Calculations on ZrSn2PtSe8 in C2/m (+3% [001]/[010] shear strain) with PBE0 yield a calculated smallest direct gap of 1.401 eV. Calculations on ordered Sc0.5Al0.5N in P3m1 with GW (G0W0@PBE) yield a calculated smallest direct gap of 4.317 eV. With r2SCAN+rVV10, we obtain for PbTi2SnO6 in P4/mmm (under 1.5 GPa pressure) a calculated smallest direct gap of 1.477 eV. With DFT-LDA, we obtain for 2H-CuGaO2 in P63/mmc a calculated smallest direct gap of 1.756 eV. Measurements on CuGaO2 (Pna21) find a band gap of 1.47 eV (powder, diffuse reflectance absorption edge). Calculations on a two-dimensional crystal of In6TeSSe4 (uniaxially strained in-plane by +3.2%, normal to a shortest lattice vector, remaining dimensions unchanged) with GGA-PBE yield a calculated smallest direct gap of 1.252 eV. Calculations on ordered Hf0.75Zr0.25O2 in P-42m (-1.2% biaxial strain parallel to (001)) with DFT-LDA yield a calculated smallest direct gap of 4.501 eV. Calculations on LaYO3 in P-3m1 (-0.5% biaxial strain parallel to (10-10)) with GGA-PBE yield a calculated smallest direct gap of 3.963 eV. With rSCAN, we obtain for a sheet of PtSSe a calculated smallest direct gap of 1.847 eV. With HSE06@PBE, we obtain for α-GeTe (-1% biaxial strain parallel to (11-20)) a calculated smallest direct gap of 0.666 eV. Calculations on open-framework Si (Si24) (under 6 GPa pressure) with HSE06@PBE yield a calculated smallest direct gap of 1.010 eV. Experimentally, Si (Cmcm) at ambient pressure has a smallest direct gap of 1.51 eV (single crystal, optical absorption). Calculations on a sheet of SnSSe with DFT-LDA yield a calculated smallest direct gap of 1.004 eV. With GW (G0W0@LDA), we obtain for InGaAlP3 in P3m1 (+3.6% [1-100]/[0001] shear strain) a calculated smallest direct gap of 1.581 eV. Calculations on GeSiC2 in P-6m2 (-1% uniaxial strain along [0001]) with HSE06@PBE yield a calculated smallest direct gap of 2.303 eV. With PBE+SOC, we obtain for a sheet of ZnGeCl6 (on the lattice of CdGeCl6) a calculated smallest direct gap of 2.671 eV. With PBE0@PBE, we obtain for YAgSTe in Pmm2 (+2% biaxial strain parallel to (001)) a calculated smallest direct gap of 2.090 eV. With HSE06@PBE, we obtain for ordered In0.5Al0.5P in P3m1 a calculated smallest direct gap of 2.422 eV. As measured, In0.5Al0.5P (alloy, F-43m) has a smallest direct gap of 2.61 eV (film, 6e+17 carriers per cm³, p-type cladding layer in laser structure, photoreflectance). Calculations on Zr7P4O8 in P-1 (under uniaxial strain of +1.5% in the [010] direction) with HSE06@PBE yield a calculated smallest direct gap of 1.663 eV. With MS2, we obtain for MgGeO3 in I4/mcm a calculated smallest direct gap of 2.462 eV. In the lab, MgGeO3 (Pbca) shows an optical gap of 5.68 eV (polycrystal, 295 K, diffuse reflectance). Calculations on ScPb2SbO6 in Fm-3m with GGA-PBEsol yield a calculated smallest direct gap of 2.671 eV. With GGA-PBEsol, we obtain for zincblende CdS (-0.75% biaxial strain parallel to (111)) a calculated smallest direct gap of 1.003 eV. Experiment gives unstrained CdS (sphalerite, F-43m) a band gap of 2.42 eV (298 K). With r²SCAN, we obtain for ordered GeS0.5Te0.5 in Pm (-1.6% biaxial strain parallel to (001)) (remark: doubtful: the gap is so narrow that the bands may be crossed or inverted) a calculated smallest direct gap of 0.185 eV. With PBE0, we obtain for InAl2As3 in P3m1 (under uniaxial strain of +0.8% in the [0001] direction) a calculated smallest direct gap of 2.243 eV. Calculations on a two-dimensional crystal of ordered Sn0.5Ge0.5O2 (uniaxial strain εxx = -1.6%, x ∥ shortest lattice vector) with GGA-PBE yield a calculated smallest direct gap of 2.977 eV. With GW (G0W0@PBEsol), we obtain for Al3BAs4 in P-43m a calculated smallest direct gap of 1.626 eV. With HSE06@PBE, we obtain for SbBr3 in C2/m (under uniaxial strain of -1.6% in the [100] direction) a calculated smallest direct gap of 2.850 eV. With GGA-PBEsol, we obtain for InNbO2Te2 in P21 (+1% uniaxial strain along [001]) a calculated smallest direct gap of 0.502 eV. With LAK, we obtain for YSc2InN4 in I4/mmm (+2.25% uniaxial strain along [100], other dimensions held) a calculated smallest direct gap of 1.223 eV. With HSE06@PBE, we obtain for a two-dimensional crystal of BiSbSe2Te (in-plane strain: +2.25%, biaxial) a calculated smallest direct gap of 1.705 eV. Calculations on YSc2Ga3N6 in Cm with GGA-PBEsol yield a calculated smallest direct gap of 1.482 eV. Calculations on Lu4O3Te3 in Cm with RPBE yield a calculated smallest direct gap of 1.072 eV. With HSE, we obtain for Hf2ZrGeO8 in P2 a calculated smallest direct gap of 5.568 eV. Calculations on ordered GaP0.4As0.6 in Cm (+4.5% uniaxial deformation along [100], cell otherwise fixed) with GGA-PBEsol yield a calculated smallest direct gap of 0.436 eV. In experiments on unstrained GaP0.4As0.6 (alloy, F-43m), the band gap is 1.91 eV (300 K).